Q: What does r2SCAN+rVV10 give for Cd5TeSe4 (#82)?
A: The formation energy from the elements is -0.68 eV/atom.

Q: What does HSE06 give for TiTaSbO6 (#9)?
A: The formation energy from the elements is -2.57 eV/atom.

Task: estimate the r2SCAN+rVV10 result for TiTa4S10 (#12).
Answer: formation energy from the elements -1.26 eV/atom

Q: What does r2SCAN give for Ni3CuGa (#62)?
A: The formation energy from the elements is -0.19 eV/atom.

Task: estimate the r2SCANh result for Mg26GeSe27 (Fm-3m).
Answer: formation energy from the elements -1.45 eV/atom

Task: estimate the r2SCAN result for Zr3N4 (zirconium(IV) nitride) (#62) (NM calculation).
Answer: formation energy from the elements -1.74 eV/atom

Q: What does HSE06 give for HgO2 (mercury peroxide) (#12)?
A: The formation energy from the elements is 0.13 eV/atom.

Task: estimate the r2SCAN result for Sc5N4 (#166).
Answer: formation energy from the elements -1.94 eV/atom

Q: What does r2SCAN give for Ti3Nb2Mo (P21/m)?
A: The formation energy from the elements is -0.03 eV/atom.

Q: What does r2SCAN give for SrCdHf7O16 (#146)?
A: The formation energy from the elements is -3.54 eV/atom.

Task: estimate the HSE06+D3 result for ZnGaPS (R3m).
Answer: formation energy from the elements -0.48 eV/atom

Q: What does r2SCAN give for Hg6Cd30O35Cl (#6) (NM calculation)?
A: The formation energy from the elements is -1.07 eV/atom.

Task: estimate the r2SCAN result for Cu2SiSe3 (#9).
Answer: formation energy from the elements -0.36 eV/atom

Q: What does r2SCAN+rVV10 give for K2Pd2Sn (#166)?
A: The formation energy from the elements is -0.30 eV/atom.

Task: estimate the r2SCAN result for CaIrSn (#62).
Answer: formation energy from the elements -0.64 eV/atom

Q: What does r2SCAN give for EuNiIn5 (#123)?
A: The formation energy from the elements is -0.38 eV/atom.

Q: What does vdW-DF3-opt2 give for Bi4Te3S3 (#160)?
A: The formation energy from the elements is -0.32 eV/atom.

Task: estimate the HSE06 result for In5As3Se3 (#25).
Answer: formation energy from the elements -0.48 eV/atom

When Mg2Zn11 (Pm-3) is measured, the formation enthalpy is -116.5 kJ/mol (298 K, acid solution calorimetry).
Q: What does r2SCAN give for Mg2Zn11 (Pm-3)?
A: The formation energy from the elements is -0.08 eV/atom.

Q: What does r2SCAN give for Ta5W3 (#166) (NM calculation)?
A: The formation energy from the elements is -0.07 eV/atom.

Q: What does r2SCAN give for MnCo3Ge2 (Pmma)?
A: The formation energy from the elements is -0.03 eV/atom.

Task: estimate the PBEsol result for Ba7AlTa16O48 (#1).
Answer: formation energy from the elements -3.00 eV/atom

Q: What does r2SCAN give for TaMnIr2 (#225)?
A: The formation energy from the elements is -0.55 eV/atom.

Task: estimate the r2SCAN result for Ti6Sn2As (#189).
Answer: formation energy from the elements -0.57 eV/atom

Q: What does r2SCAN+rVV10 give for ScAgPo2 (P-3m1)?
A: The formation energy from the elements is -0.67 eV/atom.

Q: What does r2SCAN give for Cu2InBSe4 (#121)?
A: The formation energy from the elements is -0.35 eV/atom.

Q: What does r2SCAN give for Ti8C3N (#166)?
A: The formation energy from the elements is -0.92 eV/atom.

Q: What does r2SCAN give for Ag2MgSnSe4 (#82)?
A: The formation energy from the elements is -0.59 eV/atom.

Q: What does PBEsol give for Hf4BN3 (#221)?
A: The formation energy from the elements is -1.63 eV/atom.

Q: What does r2SCAN give for YPdCu (Cmcm)?
A: The formation energy from the elements is -0.59 eV/atom.

Task: estimate the r2SCAN result for CdTi4N3 (#194).
Answer: formation energy from the elements -1.53 eV/atom

Task: estimate the r2SCAN result for ZrNb2B4 (#71).
Answer: formation energy from the elements -0.92 eV/atom